ZrS in P4/nmm, biaxially strained by -1.5% in the (110) plane / DFT (r2SCAN) / cell volume per atom: 17.6 Å3/atom [experimental value: unstrained ZrS (P4/nmm): volume 19.88 Å³/atom (diffraction)]
Co₃Cu in P6̄m2 / DFT (PBEsol) / cell volume per atom: 10.6 Å3/atom
La₃YAu₄Si₄ in C2/m / BEEF-vdW / cell volume per atom: 23.0 Å3/atom
NiIn₂SnO₆ in R3 / SevenNet-l3i5 (machine-learned potential) / cell volume per atom: 12.4 Å3/atom
Ag₇Al in Pmmm / DFT (r2SCAN) / cell volume per atom: 17.0 Å3/atom
TaNi₂Al₅ in I4/mmm / DFT (PBEsol) / cell volume per atom: 13.7 Å3/atom
Ta2ReS6 in Cm / vdW-DF3-opt2 / cell volume per atom: 18.4 Å3/atom
PbMg₂SeTe₂ in Cm / DFT (PBEsol) / cell volume per atom: 34.1 Å3/atom